Computed values

Crystal	Space group	System	Functional	Calculated Eg [eV]	experimental value
WC-type MoC	-	+1% biaxial strain in the (0001) plane	r2SCAN+rVV10	0.00	unstrained MoC (phase not stated): band gap 0 eV (a metal, no gap)
CsNa2SbO4	I-42m	-	RS-DDH	5.85	-
indium aluminum nitride (In2AlN3)	P-3m1	-1.6% biaxial strain in the (0001) plane	HSE06 hybrid DFT	2.40	-
SrCaAsI	R3m	-	HSE06 hybrid DFT	2.26	-
Rb2SF4Cl2	I4/mmm	on the lattice of Cs2SF4Cl2	evGW0@r2SCAN	5.20	-
B3As2Sb	Imm2	-2.4% biaxial strain in the (010) plane	r2SCANh	1.08	-
Ti3Ga	Pm-3m	-	HSE06 hybrid DFT	0.00	-
MoSSe	Cm	-	HSE06+D3(BJ)	1.17	MoSSe (P3m1): optical gap 1.78 eV (film, 1 layer, 0 K, photoluminescence of the neutral exciton)
indium gallium nitride (In2Ga3N5)	I-4m2	at 2 GPa	HSE06 hybrid DFT	1.61	In2Ga3N5 (alloy, P63mc): band gap 2.05 eV (film, optical transmission)
calcium mercury zinc telluride (Ca2HgZnTe4)	R3m	-	evGW0@r2SCAN	1.54	-
Sc-Ir-In compound Sc3Ir2In	P4/mmm	-	LAK	0.00	-
Sn5SSe3Te	I4mm	on the lattice of Pb5SSe3Te	HSE06 hybrid DFT	0.49	-
barium magnesium sulfide (Ba2MgS3)	Immm	-	WC	1.95	-
silver aluminum telluride (AgAlTe2)	P42/m	-	vdW-DF3-opt1	1.41	AgAlTe2 (chalcopyrite, I-42d): band gap 2.2 eV
Pt2GeO6	C2/m	-	HSE06 hybrid DFT	3.24	-
CaZn3SeTe3	R3m	+0.8% biaxial strain in the (0001) plane	PBEsol+D3(BJ)	1.18	-